DFT results

Al4HfTiO10 (Amm2), -2.4% biaxial strain in the (001) plane
functional: r²SCAN
longest distance from O to its first shell of neighbours: 2.191 Å

1H-CaAlSi (P-6m2), +1% biaxial strain in the (0001) plane
functional: GGA-PBE
lattice constant a: 4.247 Å
lattice constant c: 4.351 Å
density: 2.324 g/cm³
mean distance to the nearest neighbour: 2.727 Å
shortest distance from Ca to its first shell of neighbours: 3.278 Å
longest distance from Ca to its first shell of neighbours: 3.278 Å
lab value: unstrained CaAlSi (hexagonal 1H, flat AlSi planes, P-6m2): a = 4.196, c = 4.414 Å (single crystal, synchrotron x-ray and neutron diffraction)

β-Co
functional: r²SCAN
elastic Debye temperature: 511.8 K
lab value: Debye temperature = 410 K (cubic)

Ga3Al2InN6 (P31m, #157)
functional: r2SCANh
calculated band gap: 3.30 eV

Ag4Bi (Ccce, #68), at 1.5 GPa
functional: r²SCAN
volume: 21.0 Å³/atom

Y2FeSi3 (P6_3/mmc, #194)
functional: GGA-PBE
formation energy: -0.69 eV/atom

ordered SrHf0.5Zr0.5O3 (I4/m, #87)
functional: GGA-PBE
lattice constant a: 5.799 Å
lattice constant c: 8.373 Å
density: 6.380 g/cm³
mean distance to the nearest neighbour: 2.200 Å

NiCdTi2O6 (R3)
functional: CHGNet 0.3.0 (machine-learned potential)
lowest optical phonon at the zone centre (negative if imaginary): 96.85 cm⁻¹